DFT results

* TiNbCN (No. 156): PBE crystal density 6.368 g/cc, average nearest-neighbor distance 2.205 Å, cell length a 3.009 Å, c-axis length 11.09 Å, average nearest-neighbor distance at the 6-coordinate Nb site 2.237 Å
* SnTi$_2$N$_2$O (No. 107): PBEsol density of electronic states g(E) within roughly 0.2 eV on either side of the Fermi level 0.333 states/eV per atom
* 4H diamond (carbon) (No. 194): PET-OMat-S (machine-learned potential) bulk elastic modulus 424 GPa; vs measured: C (diamond, Fd-3m): bulk modulus = 442 GPa
* Sr2HfZrO6 (P4/mmm), on the lattice of Ba2HfZrO6: HSE06@PBE computed VBM–CBM gap 5.3 eV
* MoReS$_2$Se$_2$ (No. 187), +1% biaxial strain in the (0001) plane: PBE+D3(BJ) cell volume per atom 18 Å³ per atom
* Si$_2$C$_3$ (No. 160): PET-MAD-S 1.6 (machine-learned potential) (remark: doubtful: it includes the strain energy of another functional's geometry) E$_f$ 0.5 eV/atom
* Pt$_2$CuAl (No. 119): PBEsol (remark: without LO-TO splitting) highest-frequency Γ mode without LO–TO splitting 240 cm-1
* GeW2 (I4/mmm): PBE crystal density 15.59 g/cc, average nearest-neighbor distance 2.734 Å, cell length a 3.267 Å, c-axis length 8.788 Å, average nearest-neighbor distance at the 14-coordinate Ge site 2.916 Å
* strontium gallium tantalate (Sr$_2$GaTaO$_6$) (No. 87): HSE06@PBE computed VBM–CBM gap 6.0 eV
* CdHgSSe (No. 160): LAK computed smallest direct gap 0.345 eV
* Sc3AlN4 (Pmmm), +0.75% biaxial strain in the (100) plane: HSE03 computed VBM–CBM gap 1.2 eV
* Sn2AsI (R-3m): vdW-DF-cx (remark: doubtful) density of electronic states g(E) within roughly 0.2 eV on either side of the Fermi level 0.122 states/eV per atom
* rhombohedral perovskite lanthanum aluminate, +3% biaxial strain in the (0001) plane: LDA (remark: without LO-TO splitting) highest-frequency Γ mode without LO–TO splitting 717 cm-1
* GeSi$_3$ (No. 31), +1.5% biaxial strain in the (001) plane, other dimensions held: GFN1-xTB (tight binding) (remark: without LO-TO splitting) highest-frequency Γ mode without LO–TO splitting 415 cm-1; vs measured: Si0.75Ge0.25 (diamond-type random alloy, Fd-3m): highest zone-centre phonon = 502 cm⁻¹ (film, 300 K, Raman scattering)
* WMo$_6$CrN$_8$ (No. 6), +2% biaxial strain in the (001) plane: LDA density of electronic states g(E) within roughly 0.4 eV on either side of the Fermi level 0.478 states/eV per atom, E$_{strain}$ 17.41 meV atom⁻¹, ⟨σ$_∥$⟩ (tension positive) 14.25 GPa
* ZrTeSe (No. 156): PBE+D3(BJ) density of electronic states g(E) within roughly 0.2 eV on either side of the Fermi level 0.257 states/eV per atom, mean Fermi speed 4.282 10⁵ m/s
* YScN$_2$ (No. 12), -0.8% uniaxial strain along [100]: SevenNet-0 (machine-learned potential) softest optical mode frequency at q = 0 (negative if unstable) 145.1 cm-1
* rutile SnO2 (P42/mnm): PBEsol ΔE relative to P63/mmc -531.8 meV atom⁻¹
* β-lithium orthovanadate: PET-MAD-S 1.6 (machine-learned potential) cell volume per atom 10 Å³ per atom; vs measured: volume = 10.65 Å³/atom (diffraction)
* Ta3Cr3Ga5 (P63/mmc): PBE cell length a 8.690 Å, c-axis length 5.393 Å
* CdHgSeTe (No. 160), +0.5% uniaxial strain along [0001]: Stillinger-Weber (force field) E$_{strain}$ 0.148 meV atom⁻¹, axial stress under uniaxial loading (tensile positive) 0.308 GPa
* rubidium bromide (RbBr) (No. 216): MACE-MPA-0 (machine-learned potential) E$_f$ -1.8 eV/atom; vs measured: RbBr (cubic, Fm-3m): formation enthalpy = -394.6 kJ/mol, or -2.045 eV/atom (298 K)
* NiHgAl4 (R-3m), -3% biaxial strain in the (0001) plane: PBEsol cell length a 4.013 Å, c-axis length 21.80 Å, crystal density 6.016 g/cc, average nearest-neighbor distance 2.423 Å, distance from mercury to the closest atom in its first coordination shell 2.653 Å, longest Hg–X distance (X = first-shell neighbor) 2.901 Å
* HZO (HfZrO$_4$) (No. 7): PBEsol cell length a 5.048 Å, lattice parameter b 5.026 Å, c-axis length 5.231 Å, crystal density 8.351 g/cc, average nearest-neighbor distance 2.060 Å, cell angle beta (conventional cell) 90.19 degrees